cubic perovskite SrSiO3 was studied in r2SCAN0, where its calculated least direct gap equals 7.10 eV, its calculated band gap with spin-orbit coupling equals 6.41 eV, its density equals 5.67 g/cm³ and its energy above competing phases equals 277 meV/atom. Experimentally, SrSiO3 (monoclinic, C2/c) has a density of 3.65 g/cm³.
Within HSE06, Sr2SiO4 [Pnma, No. 62] is found to have a calculated least direct gap of 5.28 eV.
Within HSE06, CdZnBr4 [I41cd] is found to have a calculated least direct gap of 4.00 eV.
AlAsTe [Pnma, No. 62] was studied in HSE06, where its calculated least direct gap equals 1.17 eV.
Within HSE06, perovskite ScSmO3 (remark: 4f levels left out) is found to have a calculated least direct gap of 6.23 eV. In experiments on ScSmO3 (Pnma), the band gap is 5.55 eV (film, ellipsometry).
Within r2SCAN+rVV10, NO2B2F7 [C2/c, No. 15] is found to have a calculated least direct gap of 4.44 eV.
Within HSE06, AlBO3 [Cc] is found to have a calculated least direct gap of 7.58 eV, a density of 2.84 g/cm³ and an energy above competing phases of 103 meV/atom.
Within r2SCAN+rVV10, SrMgI4 [Pnma] is found to have a calculated least direct gap of 3.98 eV.